Simulation summary

hafnium zinc silicide (Hf₂Zn₃Si) (space group Fmmm, No. 69) | HISS | atomic volume: 16 Å^3/atom
AlSbSe4 (space group P2/m) | rev-vdW-DF2 | atomic volume: 24 Å^3/atom
CdZn₂SeTe₂ (space group P3m1, No. 156) | r²SCAN | atomic volume: 29 Å^3/atom
ZrTi5S8 (space group Cmmm), -3% uniaxial strain along [001] | GFN1-xTB (tight binding) | atomic volume: 17 Å^3/atom
gold tin antimonide (AuSnSb) (space group P3m1, No. 156) | SevenNet-l3i5 (machine-learned potential) | atomic volume: 26 Å^3/atom
ilmenite AgSbO₃ (space group R-3, No. 148) | r²SCAN | atomic volume: 14 Å^3/atom [experiment: AgSbO3 (Fd-3m): volume = 13.44 Å³/atom (298 K, diffraction)]
tungsten molybdenum chromium carbide (W₂Mo₂CrC₅) (space group Pm, No. 6), Amm2 configuration, 0% heteroatomic pairs | PBEsol | atomic volume: 10 Å^3/atom
Co-Au-Ni compound CoAu₃Ni₃ (space group Imm2, No. 44) | PET-OMat-S (machine-learned potential) | atomic volume: 14 Å^3/atom
Al3Cu4 (space group I4/mmm) | r²SCAN | atomic volume: 13 Å^3/atom
Mg₂SiO₄ (space group P-3m1, No. 164), biaxially strained by -0.8% in the (0001) plane | PBEsol | atomic volume: 10 Å^3/atom [experiment: unstrained Mg2SiO4 (Pnma): volume = 10.37 Å³/atom (diffraction)]
InTlH6 (space group Fm-3m) | SevenNet-0 (machine-learned potential) | atomic volume: 14 Å^3/atom
Mg₂HgZnSe₃S (space group Cm, No. 8), under 3 GPa pressure | MACE-MPA-0 (machine-learned potential) | atomic volume: 25 Å^3/atom